First-principles data

VTi3C3N (space group R3m, No. 160), point defect C_N (q = 0), 32 atoms per supercell by r2SCAN meta-GGA => mean outward NN displacement Δr around the defect -0.007 Å, largest displacement magnitude among host-lattice atoms 0.014 Å
Ta2Mo2CN (space group P-3m1), (10-10) surface, 13.4 Å film by optB88-vdW (remark: doubtful: it includes the strain energy of another functional's geometry) => surface energy 3.1 J m⁻²
Hf4GeSi (space group P4/mcc, No. 124), (101)-oriented surface, 10.2 Å thick layer by r2SCAN meta-GGA => surface energy 2.2 J m⁻²
Y5ScN6 (space group C2/m, No. 12), (010)-oriented surface, 15.3 Å thick layer by r2SCAN+rVV10 => ionization potential (IP) 2.7 eV
SrAgCrTe3 (space group P2_1/m, No. 11) by r2SCAN meta-GGA => minimum interatomic distance 2.746 Å
Si2Se (space group Cmcm, No. 63), nanosheet, 2-layer-thick film by r2SCAN+rVV10 => ionization potential (IP) 4.8 eV
Nb2Mo3S7Se3 (space group Cm, No. 8) by r2SCAN+D3(BJ) => unit-cell parameter a 12.48 Å, lattice constant b 3.277 Å, length of lattice vector c 14.64 Å
α-Ta2C (space group P-3m1) by r2SCAN meta-GGA => volume per atom 14 Å3/atom; vs experiment: volume 13.77 Å³/atom (293 K, diffraction)
PtCu3 (space group Pm-3m), V substituting for Pt, 1 in 8 by DFT (PBEsol) => substitution energy 1.4 eV
InSbSTe2 (space group P1, No. 1), point defect V_Te (q = 0) (site 2 of 4), pure-element reservoirs, 30-atom supercell by r2SCAN+D4 => ΔE_f 1.1 eV
InAlAsSb (space group R3m, No. 160), (11-20)-oriented surface, 4.3 Å thick layer by HISS => calculated E_g 2.3 eV
Ga4Te5Se (space group P1, No. 1) by PET-OMat-S+D3(BJ) (machine-learned potential) => transverse elastic wave velocity in the polycrystal 1.804 km/s, elastic-constant Debye temperature T_D 191.9 K
CsHF (space group C2/m, No. 12), point defect Ba_Cs, on 1 of 8 sublattice sites by HSE06 hybrid DFT (remark: doubtful: it includes the strain energy of another functional's geometry) => substitution energy -0.7 eV
KMnCO3F (space group P-6c2, No. 188), point defect V_O (q = 0), 42 atoms per supercell by r2SCAN meta-GGA (remark: not the ground state) => mean outward NN displacement Δr around the defect -0.360 Å, largest displacement magnitude among host-lattice atoms 0.761 Å
SnPtS2Se2 (space group C2/m), sheet, 2 layers by HSE06+D3 (remark: doubtful) => calculated direct band gap 2.063 eV
Ga2S2Te (space group I41md), Pd substituting for Ga, 1 in 12 by HSE06 hybrid DFT => calculated largest gap near E_F 1.828 eV, calculated energy gap between occupied and unoccupied states 0.663 eV, net magnetic moment of the simulation cell (spin only) 1 μ_B, highest spin magnetic moment among all atomic sites 0.372 μ_B
Cs2ScCoBr6 (space group P-3m1, No. 164), (10-10)-oriented surface, 13.1 Å thick layer by HSE06 hybrid DFT => calculated E_g 2.1 eV
K2CdGeSe4, film, in (100) orientation,, roughly 8 angstroms thick, using the ordered phase's crystallographic axes by HSE06 hybrid DFT => conduction band minimum below the vacuum level 3.6 eV
ScCoCuSn (space group F-43m), neutral Co-on-Sc antisite, 32-atom cell, from the pure elements by r2SCAN meta-GGA => ΔE_f 0.6 eV
SrPtZn (space group P6_3/mmc, No. 194), point defect In_Zn, on 1 of 8 sublattice sites by DFT (PBEsol) (remark: doubtful) => DOS near E_F (about ±0.4 eV) 0.380 states/eV per atom
HfTiN2 (space group P63/mmc), (11-20) surface, 4.6 Å film by r2SCAN+SOC => DOS near E_F (about ±0.2 eV) 0.555 states/eV per atom
Ir7Rh3 (space group C2/m, No. 12), (010)-oriented surface, 3.8 Å thick layer by HSE06 hybrid DFT (remark: doubtful: it includes the strain energy of another functional's geometry) => surface energy 3.1 J m⁻²
Sr5Se4Te (space group I4/m), Sb substituting for Se, 1 in 16 by r2SCAN+D4 => net magnetic moment of the simulation cell (spin only) 1 μ_B, highest spin magnetic moment among all atomic sites 0.519 μ_B
IrNi (space group I4_1/amd, No. 141), (001)-oriented surface, 9.3 Å thick layer by MS-B86bl => surface energy 3.2 J m⁻²
CsNaSb (space group I4/mmm), Bi substituting for Sb, 1 in 10 by DFT-LDA (remark: doubtful: it includes the strain energy of another functional's geometry) => substitution energy 0.1 eV
Ge2O3 (space group R-3, No. 148) by r2SCAN+rVV10 => unit-cell parameter a 4.844 Å, length of lattice vector c 19.46 Å, D_calc 4.869 g/cm^3, mean nearest-neighbour (NN) spacing 1.904 Å, avg. interlayer spacing 6.487 Å
ScSbSe (space group P4/nmm), (110) surface, 10.7 Å film by HSE06 hybrid DFT (remark: doubtful: it includes the strain energy of another functional's geometry) => surface energy 0.4 J m⁻²
HfTaC2 (space group R-3m, No. 166) by r2SCAN meta-GGA => unit-cell parameter a 3.208 Å, length of lattice vector c 15.78 Å
Y2ScGa6 (space group P6/mmm, No. 191), (10-10)-oriented surface, 19.0 Å thick layer by MACE-MPA-0 (machine-learned potential) => surface energy 1.2 J m⁻²
CaPtAl (space group P4/nmm), Hf substituting for Ca, 1 in 8 by AM05 => DOS near E_F (about ±0.4 eV) 0.560 states/eV per atom
Li5HF4 (space group R-3m, No. 166), point defect V_Li (q = 0) (site 2 of 3), 40 atoms per supercell by DFT (PBEsol) => net magnetic moment of the simulation cell (spin only) 1 μ_B, highest spin magnetic moment among all atomic sites 0.228 μ_B
Nb2VWC3 (space group R3m, No. 160), point defect Vac_V (q = 0), 28 atoms per supercell by HSE03 => DOS near E_F (about ±0.4 eV) 0.366 states/eV per atom